1. Ti3AuC (Pm-3m), neutral Ti vacancy, 40-atom cell: OFR2 density of states within about 0.4 eV of the Fermi level 0.685 states/eV per atom
2. (100)-oriented SrCuSeF surface (P4/nmm), 8.0 Å film: DFT (PBEsol) ionization potential 3.76 eV
3. YMo2Si2C (P4/mmm), Ga atom occupying a Si lattice site, 1 in 16: SG4 density of states within about 0.4 eV of the Fermi level 0.535 states/eV per atom
4. (11-20)-oriented LiRaFeF6 surface (P312), 10.6 Å film: hybrid DFT (HSE06) calculated band gap 4.99 eV
5. Hf3ZrCN2 (R3m), P substituting for N (next to 6 Hf), 1 in 8: r²SCAN+rVV10 substitution energy 2.59 eV
6. Sr2Au4InSn3 (P-4m2), Al atom occupying an In lattice site, 1 in 4: r²SCAN+SOC (remark: doubtful: it includes the strain energy of another functional's geometry) substitution energy -0.13 eV
7. (010)-oriented CuBiO2 surface (C2/m), 5.4 Å film: AM05 electron affinity 3.24 eV
8. Cr3Si4 (I4/mmm), Al atom occupying a Si lattice site (next to 6 Cr and 4 Si), 1 in 20: DFT (r2SCAN) lattice constant a 3.025 Å, lattice constant c 17.81 Å, mean distance from the doped site to its 10 nearest neighbours 2.534 Å, change in volume per atom 0.498 %
9. Ni6In2SnSb (P-6m2), neutral Ni vacancy (next to 3 In, 5 Ni and 3 Sn), 30-atom cell, from the pure elements: hybrid DFT (HSE06) (remark: doubtful: it includes the strain energy of another functional's geometry) formation energy 0.79 eV
10. ordered Hf0.6Ti0.4Se1.8Te0.2 (P3m1), neutral Te antisite on the Ti site (next to 6 Se), 45-atom cell: rVV10 density of states within about 0.4 eV of the Fermi level 0.265 states/eV per atom
11. ScIn2Ga3N6 (P3m1): hybrid DFT (HSE06) (remark: doubtful: it includes the strain energy of another functional's geometry) formation energy -0.52 eV/atom
12. (101)-oriented Nb2Ru3Al surface (P4/mmm), 11.7 Å film: DFT (r2SCAN) calculated band gap 0.00 eV
13. (001)-oriented V3Cu2 surface (I4/mmm), 20.6 Å film: DFT (PBEsol) surface energy 2.34 J/m2
14. Mg6Rh2Pt (P-3m1), Zn substituting for Pt, 1 in 4: DFT (r2SCAN) substitution energy 2.01 eV
15. LaBiTe (Pnma), neutral Bi antisite on the Te site, 24-atom cell, from the pure elements: SOGGA (remark: doubtful: it includes the strain energy of another functional's geometry) formation energy 1.47 eV
16. BaAuGe, (11-20) slab, about 9 Å thick (on the ordered crystal's own axes), with La for the outermost Ba: rVV10 calculated band gap 0.00 eV
17. Cd2SnO4 (Pbam), Ru atom occupying a Sn lattice site, 1 in 4: AM05 net spin moment of the cell 2.063 μB, largest spin moment on one atom 1.483 μB
18. SrGa2S4 (Cccm), Sb substituting for S (site 1 of 2), 1 in 32: DFT (r2SCAN) net spin moment of the cell 1 μB, largest spin moment on one atom 0.334 μB
19. (010)-oriented Sc2NiAs surface (Amm2), 5.5 Å film: MACE-MPA-0 (machine-learned potential) surface energy 1.40 J/m2
20. NiSnSb2 (P3m1): DFT (PBEsol) lowest optical phonon at the zone centre (negative if imaginary) 30.28 cm⁻¹
21. Sr2IrPt3Ge4 (C222), La atom occupying a Sr lattice site, 1 in 6: DFT (PBEsol) substitution energy -0.87 eV
22. Pt2In3 (P-3m1), Tl atom occupying an In lattice site (11-fold site), 1 in 18: hybrid DFT (HSE06) substitution energy 0.95 eV
23. (100)-oriented CoVO4 surface (C2/m), 16.6 Å film: DFT (r2SCAN) ionization potential 8.23 eV
24. TiRu2Ni2Al3 (Cm), Sc atom occupying a Ti lattice site, 1 in 4: hybrid DFT (HSE06) density of states within about 0.4 eV of the Fermi level 0.303 states/eV per atom
25. ordered Mg3Pd4Sb0.5As0.5 (P2/m): DFT (r2SCAN) density of states within about 0.4 eV of the Fermi level 0.316 states/eV per atom, energy of mixing from Mg3Pd4Sb and Mg3Pd4As in the R-3m structure 1.765 meV/atom
26. (001)-oriented Hf2CrN3 surface (Immm), 13.8 Å film: DFT (PBEsol) surface energy 2.94 J/m2
27. Al2VO5 (Cmcm), (001) surface, 4.8 Å film: r²SCAN+D3(BJ)-ATM magnetic moment 0.12 μB/atom
28. (110)-oriented ScFeIrRh surface (F-43m), 6.5 Å film: DFT (PBEsol) magnetic moment 0.96 μB/atom
29. ordered CaIn0.5Ga0.5N (P4mm): DFT (r2SCAN) lattice constant a 3.610 Å, lattice constant c 7.843 Å
30. m-LaNbO4, Mo atom occupying a La lattice site, 1 in 4: DFT (PBEsol) calculated widest gap near the Fermi level 2.107 eV, calculated gap between filled and empty levels 0.906 eV [lab value: undoped LaNbO4 (monoclinic fergusonite, C2/c): band gap 4.35 eV (powder, UV-vis diffuse reflectance)]
31. Fe2Rh3Cu (P-3m1): DFT (PBEsol) density of states within about 0.4 eV of the Fermi level 0.994 states/eV per atom, spin polarisation near the Fermi level 17.67 %, shear modulus (Hill average) 68.86 GPa, Young's modulus (Hill average) 187.1 GPa, elastic constant C11 353.9 GPa, elastic constant C12 171.7 GPa
32. ordered In0.75Ga0.25N (Cm), neutral N vacancy (site 3 of 8), 32-atom cell, from the pure elements: DFT (PBEsol) formation energy 1.68 eV